Simulation summary

v2-sregTM gives Co3PO8 (space group R-3m, #166) (pressure: 20 GPa) a density of states within about 0.4 eV of the Fermi level of 0.595 states/eV per atom, a spin polarisation near the Fermi level of -65.64 % and a largest spin moment on one atom of 0.477 μB. DFT (r2SCAN) predicts that Ni2Pd4Cu3In3 (space group P3m1, #156) (pressure: 6 GPa) (remark: doubtful: the average over energy may be far from the value at the Fermi level itself, and can even change the other way) has a density of states within about 0.4 eV of the Fermi level of 0.491 states/eV per atom. GW (G₀W₀@r2SCAN) predicts that SrLi2O2 (space group I41/amd, #141) has a theoretical band gap of 5.1 eV. DFT (r2SCAN) gives RuPd3Ge2Si2 (space group P4mm) (-0.75% biaxial strain in the (001) plane) a net moment of 0.1 μB per atom. DFT (r2SCAN) predicts that V3Cr3Ge2 (space group R32, #155) (ε_biax = -1.6% in the (0001) plane) has a density of states within about 0.2 eV of the Fermi level of 0.455 states/eV per atom, an energy relative to the unstrained cell of 8.828 meV/atom and a mean in-plane stress, positive in tension of -7.186 GPa. PET-OMAD-S (machine-learned potential) gives tantalum disilicide (space group C2/m, #12) ([001] axis strained uniaxially by -3%) a volume of 16 Å³ per atom. In the lab, unstrained TaSi2 (P6422) shows a volume of 14.47 Å³/atom (diffraction). vdW-DF3-opt1 predicts that Y3O2 (space group R-3m) (remark: doubtful: the average over energy may be far from the value at the Fermi level itself, and can even change the other way) has a density of states within about 0.2 eV of the Fermi level of 0.844 states/eV per atom. hybrid DFT (HSE06) gives Cs2CrF5 (space group P4/mmm, #123) a net moment of 0.0 μB per atom. DFT (r2SCAN) predicts that KAg3CdC6N6 (space group P312, #149) (ε_biax = +0.5% in the (0001) plane) has a volume of 20 Å³ per atom. DFT (r2SCAN) gives Pb3Sn2S2Te3 (space group R3m, #160) an energy of formation of -0.5 eV per atom. r2SCAN+D4 predicts that C8H6Te2 (space group P21/c, #14) (remark: doubtful) has a hole mass (harmonic mean over directions) of 1.548 m_e. rev-vdW-DF2 predicts that CaNi2Sb2O4Se2 (space group I4/mmm, #139) has a density of states within about 0.4 eV of the Fermi level of 0.509 states/eV per atom. DFT-PBEsol predicts that MgCdHg2Se4 (space group I-42m, #121) (ε_biax = +1% in the (110) plane) (remark: doubtful: the gap is so narrow that the bands may be crossed or inverted) has a theoretical band gap of 0.1 eV. hybrid DFT (HSE06) gives BaSrRhH5 (space group Imm2, #44) ([100] axis strained uniaxially by -1.2%) a mean electron mass of 0.62 electron masses. hybrid DFT (HSE06) gives Bi2SbAsS6Se2 (space group P1, #1) (in the unit cell of In2SbAsS6Se2) (remark: doubtful) a hole mass (harmonic mean over directions) of 0.809 m_e. BEEF-vdW predicts that SnMo3Se2Te6 (space group P3m1, #156) has an energy of formation of -0.2 eV per atom. DFT-PBEsol gives FePt3 (space group I4/mmm) (+1.5% biaxial strain in the (001) plane, other dimensions held) a mean distance to the nearest neighbour of 2.745 Å, a shortest distance from Pt to its first shell of neighbours of 2.745 Å and a longest distance from Pt to its first shell of neighbours of 2.768 Å. MS-B86bl predicts that Ag4Mg5Al (space group P4/mmm, #123) (remark: doubtful: it includes the strain energy of another functional's geometry) has an energy of formation of -0.2 eV per atom. PET-OMAD-S (machine-learned potential) predicts that ScTaZn4 (space group P63mc, #186) (remark: without LO-TO splitting) has a top optical phonon of 295 cm⁻¹. DFT-PBEsol gives Ba2Sr4N3H3 (space group C2/m, #12) a mean electron mass of 0.54 electron masses. LAK predicts that Pd7Ge2Si2 (space group P3m1) has a theoretical band gap of 0.0 eV. DFT-PBEsol gives CrBiO3 (space group Pm-3m, #221) (remark: not the ground state) a net moment of 0.6 μB per atom. When CrBiO3 (C2/c) is measured, the saturation moment per atom is 0.01 μB (in a saturating field, approximate weak net moment of antiferromagnet, below 120 K). WC predicts that TlSbF6 (space group R-3) (remark: doubtful: it includes the strain energy of another functional's geometry) has an energy relative to the R-3m structure of -0.48 meV/atom. PBEsol+DMFT gives Y2Co3RuGe4 (space group P-4m2) a largest lasting moment of a d shell in the paramagnet of 0.368 μB, a largest instantaneous moment of a d shell of 1.448 μB and a mass enhancement of the quasiparticles of 1.430.